Calculated properties

Within GW (G₀W₀@PBE), wurtzite ZnTe (P6₃mc) is found to have a theoretical band gap of 1.97 eV. As measured, ZnTe (P63mc) has a band gap of 2.3 eV (nanostructure, micro-photoluminescence of single nanowires at room temperature). Within HSE06@PBE, HgO (P3₂21) ((0001) biaxial strain, ε∥ = +1.5%, ε⊥ = 0) is found to have a theoretical band gap of 2.31 eV. As measured, unstrained HgO (montroydite, Pnma) has a band gap of 1.9 eV. ZrWC2 (P-6m2) (+2% biaxial strain in the (0001) plane) was studied in PET-OMat-S (machine-learned potential) (remark: without LO-TO splitting), where its highest optical phonon frequency at Γ equals 652 cm⁻¹. Within PBEsol, NbV₂TiSi₈ (Pmm2) (ε_biax = -2% in the (001) plane) is found to have an electronic DOS in a window of about ±0.4 eV centered on the Fermi energy of 0.493 states/eV per atom. Within PBE, ordered PbZr₀.₅Ti₀.₅O₃ (Amm2) ((001) biaxial strain, ε∥ = -2.25%, ε⊥ = 0) (remark: doubtful) is found to have an electron effective mass m* of 0.33 m0. Within SevenNet-l3i5 (machine-learned potential), ordered MgSn₀.₅Si₀.₅N₂ (C2) (remark: without LO-TO splitting) is found to have a highest optical phonon frequency at Γ of 780 cm⁻¹. ordered Mg₀.₇₅Hg₀.₂₅S₀.₅Se₀.₅ (Cm) was studied in PET-OMat-S (machine-learned potential), where its volume equals 25.8 A^3/atom. Within PBEsol, cubic Ag₂O ((001) biaxial strain, ε∥ = +1.6%, ε⊥ = 0) (remark: without LO-TO splitting) is found to have a highest optical phonon frequency at Γ of 538 cm⁻¹. Experiment gives unstrained Ag2O (Pn-3m) a highest zone-centre phonon of 540 cm⁻¹ (powder, 300 K, far-infrared absorption). Ru4HfTiSi4 (P4/mmm) was studied in PET-OMat-S (machine-learned potential), where its volume equals 15.4 A^3/atom. Within PBE, ordered Sn₀.₅Ge₀.₅N (Ima2) (ε_biax = +0.5% in the (001) plane) (remark: doubtful: the differences between the cells may be largely numerical noise or rounding) is found to have an electron effective mass m* of 0.28 m0. Within HSE06@PBE, ordered Mg₀.₅Zn₀.₅Te (R3m) (pressure: 1 GPa) is found to have a theoretical band gap of 2.28 eV. Within PBE, Ag3Cu3Sn2 (Pm) (+2% biaxial strain in the (100) plane) is found to have an electronic DOS in a window of about ±0.2 eV centered on the Fermi energy of 0.286 states/eV per atom, an E_strained − E_unstrained of 3.245 meV per atom and a half-trace of the in-plane stress tensor (compression negative) of 1.593 GPa. Within PET-OMat-S (machine-learned potential), NbTaC (P-3m1) (ε_biax = +0.75% in the (11-20) plane) is found to have a volume of 14.3 A^3/atom. Mo₂WTaSe₈ (Pmm2) was studied in LDA, where its volume equals 19.7 A^3/atom. smithsonite (ZnCO₃) (R-3c) (ε_biax = +1.5% in the (0001) plane) was studied in PBEsol, where its volume equals 9.5 A^3/atom. When unstrained ZnCO3 (R-3c) is measured, the volume is 9.39 Å³/atom (diffraction). Within LDA (VWN), a 2D slab of ordered WS₀.₅Se₁.₅ is found to have a theoretical lowest direct bandgap of 1.567 eV.